Calculated properties

Within r²SCAN, tetragonal calcium lead oxide Ca2PbO4 in I4/mmm is found to have a volume of 15.2 Å³ per atom. As measured, Ca2PbO4 (Pbam) has a volume of 13.73 Å³/atom (diffraction).
Within HSE, tetragonal tantalum germanide TaGe2 in P4/nmm is found to have a density of states within about 0.2 eV of the Fermi level of 0.303 states/eV per atom, a shear modulus (Hill average) of 113.4 GPa, a Young's modulus (Hill average) of 275.7 GPa, an energy relative to the P6222 structure of 95.69 meV/atom, a Poisson's ratio (Hill average) of 0.216 and a longitudinal speed of sound in a polycrystal of 5.399 km/s.
Within SevenNet-l3i5 (machine-learned potential), CrIr4 in I4/m is found to have an elastic constant C44 of 201.5 GPa, a Poisson's ratio (Hill average) of 0.326, a longitudinal speed of sound in a polycrystal of 5.123 km/s, a transverse speed of sound in a polycrystal of 2.602 km/s and an elastic Debye temperature of 360.3 K.
hexagonal manganese germanide MnGe in P6/mmm (alternating spin-up and spin-down (0001) planes) was studied in MVS, where its density of states within about 0.4 eV of the Fermi level equals 0.563 states/eV per atom and its largest spin moment on one atom equals 2.698 μB. In experiments on MnGe (P213), the ordered moment is 1.81 μB (for Mn, in a model of a helix of constant moment, at 1.8 K, by neutron diffraction, on a powder).